DFT results

According to PBEsol, Sc5GeTe4 (space group I4/m) (+1.5% shear strain between [100] and [001]) has a density of states within about 0.2 eV of the Fermi level of 0.614 states/eV per atom, an energy relative to the unstrained cell of 0.439 meV/atom and a shear stress of 0.390 GPa.
At the PBEsol level, AuCu3-type YTl3 (space group Pm-3m) shows a density of 11.40 g/cm³, a mean distance to the nearest neighbour of 3.306 Å, a lattice constant a of 4.676 Å and a mean distance from the Y site to its 12 nearest neighbours of 3.306 Å. As measured, YTl3 (Pm-3m) has a = 4.685 Å (diffraction).
At the vdW-DF3-opt2 level, As1 H3 (space group Ama2, #40) shows a calculated band gap of 3.41 eV.
At the PBEsol level, Ba3 Hf2 Se7 (space group I4/mmm, #139) shows a volume of 29.0 Å³ per atom.